Within hybrid DFT (HSE06), the (110) face of Ag5Pt (space group #123) (d_slab = 6.0 Å) is found to have a calculated Eg of 0.0 eV. Within HISS, the (010) face of anti-PbCl2-type rubidium telluride (d_slab = 8.2 Å) is found to have a calculated Eg of 2.2 eV. When bulk Rb2Te (phase not stated) is measured, the band gap is 3.3 eV. Within hybrid DFT (HSE06), the (11-20) face of AsLa2Pd2Si (space group #187) (d_slab = 4.3 Å) is found to have a calculated Eg of 0.0 eV. Within hybrid DFT (HSE06), the (001) face of Cl4HgK2 (space group #12) (d_slab = 20.6 Å) is found to have a calculated Eg of 4.0 eV. Within DFT (LDA), the (10-11) face of BaCd2Ge2Li2 (space group #166) (d_slab = 11.7 Å) is found to have a calculated Eg of 0.0 eV. Within DFT (r2SCAN), the (11-20) face of MgPt2Si2Y (space group #164) (d_slab = 10.5 Å) is found to have a calculated Eg of 0.0 eV. Within hybrid DFT (HSE06), the (010) face of GeNbPt (space group #11) (d_slab = 3.9 Å) is found to have a calculated Eg of 0.0 eV. In the lab, bulk GeNbPt (Pnma) shows a band gap of 0 eV (metallic, no gap). Pt2AgZn2 (space group P4/mbm) was studied in HSEsol, where its calculated Eg equals 0.0 eV. Within HSEsol, Ag2CuSnSe4 (space group I-4) is found to have a calculated Eg of 0.0 eV. Within DFT-PBEsol, a slab cut parallel to the (100) plane of chromium monophosphide (CrP) (ca. 9 Å thick, outermost chromium exchanged for manganese) is found to have a calculated Eg of 0.0 eV. Cu21GeSi2 (space group #71) was studied in DFT-PBEsol, where its calculated Eg equals 0.0 eV. CaCuGa2Pd (space group #119) was studied in hybrid DFT (HSE06), where its calculated Eg equals 0.0 eV. The (010) face of Fe11Si (space group #65) (d_slab = 5.9 Å) was studied in hybrid DFT (HSE06), where its calculated Eg equals 0.0 eV. The (100) surface of In5P4As (space group I-4) (4.7 Å film) was studied in hybrid DFT (HSE06), where its calculated Eg equals 0.0 eV. Within MS-B86bl, a slab cut parallel to the (110) plane of Pd2ScY (ca. 7 Å thick, outermost palladium exchanged for nickel) is found to have a calculated Eg of 0.0 eV. The (001) face of O4RuY (space group #14) (d_slab = 7.2 Å) was studied in hybrid DFT (HSE06) (remark: doubtful), where its calculated Eg equals 0.3 eV. The (101) surface of Mg4Pd5Cu (space group P4/mmm) (12.3 Å film) was studied in hybrid DFT (HSE06), where its calculated Eg equals 0.0 eV. Within hybrid DFT (HSE06), the (11-20) face of cadmium(II) sulfide (CdS) (space group #160) (d_slab = 8.2 Å) is found to have a calculated Eg of 2.7 eV. As measured, bulk CdS (phase not stated) has a band gap of 2.42 eV (direct, bulk). Within hybrid DFT (HSE06), the (110) face of half-Heusler NiSbSc (space group #216) (d_slab = 6.4 Å) (remark: doubtful: the run may have ended in a false, metastable or unconverged electronic or spin state) is found to have a calculated Eg of 0.3 eV. In the lab, bulk NiSbSc (F-43m) shows a band gap of 0.38 eV (Arrhenius fit of resistivity). Within DFT (LDA), Ba2LaNbO6 (space group #12) is found to have a calculated Eg of 3.1 eV. Within DFT (r2SCAN), the (100) surface of BaScSi (space group P4/nmm) (4.8 Å film) is found to have a calculated Eg of 0.0 eV. The (100) face of AgW7 (space group #65) (d_slab = 6.3 Å) was studied in hybrid DFT (HSE06), where its calculated Eg equals 0.0 eV. The (110) face of ordered LiBr0.5I0.5 (space group #122) (d_slab = 6.4 Å) was studied in HSEsol, where its calculated Eg equals 5.5 eV. The (110) face of fluorite protactinium dioxide (d_slab = 5.7 Å) was studied in hybrid DFT (HSE06), where its calculated Eg equals 0.0 eV.